DFT results

Within r2SCAN+D3(BJ), a freestanding sheet of massicot (lead(II) oxide) (3-layer slab) is found to have a CBM depth below vacuum of 2.28 eV.
Within PBE+D3(BJ), GaAlO3 (R3c, rhombohedral) is found to have a theoretical electronic band gap of 3.97 eV. Experimentally, GaAlO3 (alloy, R-3c) has a band gap of 6.45 eV (film, XPS energy-loss onset).